When LiIrF6 (R-3m) is calculated with r2SCAN, the volume is 12.7 Å³ per atom. In experiments on LiIrF6 (R-3), the volume is 12.60 Å³/atom (diffraction).
When Ca2Lu2O5 (P4/mmm) is calculated with HSE06, the calculated smallest direct gap is 3.329 eV and the hole mass (harmonic mean over directions) is 1.323 m_e.